Simulation summary

Crystal; Space group; System; Theory; Remark; Result; expt.
SnTiSe4; -; substitutional bismuth impurity at the selenium site (Bi_{Se}) (next to 1 Sn and 2 Ti) in a sheet, Bi doping level: 12.5%; DFT (r2SCAN); doubtful; work function φ 5.2 eV; -
CuScSi; P31m; neutral copper-on-silicon antisite defect (Cu_{Si}) (next to 3 Cu and 6 Sc), 27-atom cell, μ_i = μ_i(pure element); DFT-PBEsol; -; defect formation energy 2.1 eV; -
epsilon-In2S3 (10-11); -; thickness t = 11.0 Å; PBE+D3; -; IP 6.3 eV; -
ZrSn2GeSi2N8; Pm; -; DFT-PBE; doubtful; hole effective mass m_h* harmonically averaged over directions 1.591 mₑ; -
GeSi4C (11-20); P3m1; thickness t = 7.2 Å; DFT-PBEsol; -; E_surf 0.9 J/m^2; -
ilmenite TiNiO3; R-3; -; MACE-MPA-0 (machine-learned potential); -; volume 10 A^3/atom; volume 10.11 Å³/atom (diffraction)
2H-WTe2; -; 2D slab, 4-layer-thick film; r2SCAN+rVV10; doubtful; hole effective mass m_h* harmonically averaged over directions 0.383 mₑ; -
WLaB4; Cmmm; -; DFT (r2SCAN); -; ΔH_f -0.5 eV atom⁻¹; -
IrNiSi4; C2/m; -; DFT (LDA); -; volume 14 A^3/atom; -
Ta3Ti; Cmmm; (010) surface, 7.0 Å film; DFT (LDA); doubtful: it includes the strain energy of another functional's geometry; E_surf 2.7 J/m^2; -
ordered Ga0.5Al0.5ScO3; R3; -; RPBE; doubtful; hole effective mass m_h* harmonically averaged over directions 1.091 mₑ; -
Sn3Hf3N8; R-3m; -; PET-OMat-S (machine-learned potential); -; ΔH_f -0.8 eV atom⁻¹; -